DFT results

Calculations on KCoAsO4 (space group R-3, #148) with DFT (r2SCAN) yield a cell volume per atom of 15 Å^3/atom.

Calculations on CuCrVO5 (space group C2/c) with DFT (r2SCAN) yield a net spin moment of 0.0 μB per atom.

With HSEsol, we obtain for AgGaSiS4 (space group I-4, #82) a computed direct band gap of 3.87 eV, a density of 3.80 g/cm^3 and a signed distance to the hull of all other phases (positive above) of 10 meV per atom.

With PBEsol+DMFT at 600 K, paramagnetic, we obtain for CuRh2O4 (space group I4_1/amd, #141) (double counting: following, kelvin: 600) a paramagnetic DMFT band gap of 0.0 eV, a ratio of the DMFT effective mass to the band mass of 1.0, a γ per formula unit (DMFT) of 20.5 mJ/(mol K²), a DMFT long-time local moment along one axis in the paramagnetic state, maximum over sites of 0.0 μB and a largest instantaneous local magnetic moment along one axis from DMFT of 1.06 μB.

With r2SCAN+U, we obtain for Li3Co3Te2O12 (space group P-1, #2) a density of 5.50 g/cm^3 and a signed distance to the hull of all other phases (positive above) of 25 meV per atom.

With r2SCAN+rVV10, we obtain for LiAg5I6 (space group P3m1, #156) a ΔE_f of -0.4 eV/atom.

Calculations on ThTiO4 (space group I4_1/amd, #141) (gap: HSE06, wavelength: 589, thickness: 500) with r2SCAN with independent particles and HSE06's gap, where absorption reaches 1 per μm (remark: by direct transitions alone, 0.36 eV above the indirect gap) yield a photon energy at which the absorption coefficient reaches 1 μm⁻¹ of 5.87 eV.

Calculations on FeCl2 (space group C2/m, #12) with PBEsol+DMFT at 600 K, paramagnetic yield a largest instantaneous local magnetic moment along one axis from DMFT of 3.89 μB, a DMFT long-time local moment along one axis in the paramagnetic state, maximum over sites of 3.9 μB and a PM-phase electronic gap within DMFT of 3.9 eV.

Calculations on Ba3BiO3I3 (space group P21/m) with r2SCAN+rVV10 yield a ΔE_f of -2.3 eV/atom.

Calculations on MnCoSi2 (space group P21) with r2SCAN+rVV10 yield a cell volume per atom of 11 Å^3/atom.

With DFT (r2SCAN), we obtain for TlLaOSe (space group P2_1/m, #11) a density of 7.11 g/cm^3, a signed distance to the hull of all other phases (positive above) of 32 meV per atom and an atomization energy per atom of 5.11 eV/atom.

With DFT (r2SCAN), we obtain for Ba2ScNbO6 (space group R-3m) a density of 5.99 g/cm^3, a signed distance to the hull of all other phases (positive above) of 21 meV per atom and an atomization energy per atom of 6.56 eV/atom.

Calculations on Fe3Co3Si4 (space group C2/m, #12) with DFT (r2SCAN) yield a max. atomic moment of 2.90 μB, a μ_0M of 0.78 T, a magnitude of the spin polarisation P at the Fermi energy of 87 % and a ferromagnetic stabilization energy relative to the lowest competing magnetic order of 39 meV per magnetic atom.

With r2SCAN+U, we obtain for Al4V2O11 (space group P321, #150) a density of 3.38 g/cm^3 and a signed distance to the hull of all other phases (positive above) of 94 meV per atom.

With DFT (r2SCAN), we obtain for Rb2Au7As4 (space group C2, #5) a K of 29 GPa, a modulus of rigidity (G) of 10 GPa and an elastic modulus of 27 GPa.

Calculations on Cu6NiS7 (space group R3) with DFT (r2SCAN) yield a cell volume per atom of 17 Å^3/atom.

Calculations on RbMn2Zn2As3 (space group P4mm, #99) with r2SCAN+rVV10 yield a cell volume per atom of 22 Å^3/atom.

Calculations on Co3BO6 (space group P2_1, #4) (no spin) with r2SCAN+U yield a ΔE_f of -1.5 eV/atom.

Calculations on Ag3Co2F7 (space group P1) with r2SCAN+U yield a cell volume per atom of 13 Å^3/atom.

Calculations on CdV2O6 (space group Cmce) with r2SCAN+rVV10 yield a bulk elastic modulus of 42 GPa.

Calculations on Na2NiO2 (space group Cmc2_1, #36) (no spin) with r2SCAN+rVV10 yield a cell volume per atom of 11 Å^3/atom. When Na2NiO2 (Cmc21) is measured, the volume is 11.84 Å³/atom (diffraction).

With PBE+U, we obtain for Na2NiOsO6 (space group P2_1/c, #14) a computed energy gap of 1.3 eV.

Calculations on SrPd2AuZn2 (space group Imma) with DFT (r2SCAN) yield a cell volume per atom of 19 Å^3/atom.

With DFT (r2SCAN), we obtain for YScNi2Si4 (space group Pmma, #51) a cell volume per atom of 15 Å^3/atom.